DFT results

WIr (space group P4/mmm), (102) surface by r²SCAN → work function 4.62 eV
LaIr5 (space group P6/mmm) by r²SCAN → spin polarisation of the current, negative for the minority spin 0.00 %, lowest plasma frequency of any direction 4.59 eV, highest plasma frequency of any direction 6.15 eV, resistivity times mean free path 7.8 10⁻¹⁶ Ω m², resistivity times mean free path, along the best axis 5.7 10⁻¹⁶ Ω m², resistivity times mean free path, along the worst axis 9.5 10⁻¹⁶ Ω m²
GaCd<sub>2</sub>Li<sub>5</sub>Ge<sub>2</sub>O<sub>10</sub> (space group P2<sub>1</sub>) by HISS → calculated band gap by HISS 5.07 eV, calculated excess of the least direct gap over the band gap by HISS 0.00 eV
AlFe<sub>2</sub> (space group P-3m1), (01-11) facet by RPBE → adsorption energy of O by RPBE -0.65 eV
ReW<sub>2</sub>Ca<sub>2</sub>KO<sub>12</sub> (space group C2/c) by r²SCAN → formation energy -2.58 eV/atom
KBF4 (space group P213) by r²SCAN → density 2.54 g/cm³, cohesive energy 4.99 eV/atom [experimental value: KBF4 (avogadrite, Pnma): density 2.5 g/cm³]
Ba2P7Br (space group P21/m) by DD-r2SCANH with spin-orbit coupling → calculated band gap 2.67 eV
Hg<sub>7</sub>TiMg<sub>8</sub> (space group P4mm) by r²SCAN → density 8.35 g/cm³, energy above competing phases 48 meV/atom, cohesive energy 1.52 eV/atom, states at Fermi level 0.36 per eV per atom
ZrGa<sub>5</sub>ZnN<sub>7</sub> (space group P2<sub>1</sub>), (100) facet by r²SCAN → surface energy 1.75 J/m2
Zn<sub>5</sub>Te<sub>4</sub>Se (space group I-4) by HSEsol → calculated least direct gap 2.19 eV, density 5.69 g/cm³, energy above competing phases 9 meV/atom
Sc<sub>6</sub>Li<sub>2</sub>Sb<sub>3</sub>Te<sub>6</sub> (space group C2/m), (001) facet by r²SCAN → work function 4.03 eV
Cu<sub>3</sub>TaPo<sub>4</sub> (space group P-43m), elements: metals by r²SCAN (remark: another defect is cheaper) → energy of the cheapest swap of two unlike atoms 2.73 eV
Ta<sub>3</sub>Sc<sub>4</sub>C<sub>7</sub> (space group R-3m) by r²SCAN → density 8.08 g/cm³, energy above competing phases 49 meV/atom, cohesive energy 7.41 eV/atom, states at Fermi level 0.21 per eV per atom
Cd<sub>4</sub>Se<sub>3</sub>S (space group Pmn2<sub>1</sub>) by HSE06+D3 → volume 26.9 Å³/atom
zinc silicon arsenide (space group Pna2<sub>1</sub>) by r²SCAN → volume 21.5 Å³/atom
Rb2GeW3O12 (space group P4332) by HSE → calculated band gap 4.58 eV
SnAl<sub>2</sub>InAu<sub>2</sub> (space group P4/nmm) by r²SCAN → bulk modulus 88 GPa
NiMg<sub>7</sub>Bi<sub>2</sub>O<sub>11</sub> (space group Aem2) by r2SCAN+U → volume 11.1 Å³/atom
Sc<sub>2</sub>SiTe (space group R-3m) by r²SCAN → formation energy -1.07 eV/atom
MgAgAs-type hafnium nickel tin by r2SCANh → calculated band gap 0.77 eV [experimental value: band gap 0.49 eV (roughly, above 200 K, from the activation of conduction, on a single crystal)]
Al<sub>2</sub>Bi<sub>2</sub>Ba<sub>3</sub>O<sub>3</sub> (space group R32) by r²SCAN → formation energy -2.19 eV/atom
B2 InPd by r2SCAN with the RPA's correction → mean energy of a set of vacancies with the RPA's correction 0.86 eV
HfAl<sub>2</sub>S<sub>4</sub> (space group P6<sub>3</sub>/mmc) by r2SCAN+D4 → magnetic moment 0.00 μB/atom
ZrZnGa2 (space group P4/mmm) by r²SCAN → shear modulus 74 GPa, Young's modulus 182 GPa